Simulation summary

[GGA-PBEsol] pyrochlore Sc2Si2O7 in Fd-3m: hole eff. mass (directional harmonic avg.) = 1.370 m_e, G_VRH = 159.9 GPa, Young's modulus E in the Hill approximation = 397.1 GPa, second-order elastic constant C11 = 511.0 GPa, second-order elastic constant C12 = 129.1 GPa, second-order elastic constant C44 = 142.0 GPa [expt.: Sc2Si2O7 (beta (type C), C2/m): Young's modulus = 229 GPa (ceramic, 300 K, nanoindentation)]
[r²SCAN] NbVMo2B4 in No. 38: unit-cell parameter a = 6.146 Å, b-axis length = 3.168 Å, c-axis lattice parameter = 8.430 Å, ρ = 7.668 g cm⁻³, average nearest-neighbor distance = 2.065 Å, shortest nearest-neighbor distance = 1.795 Å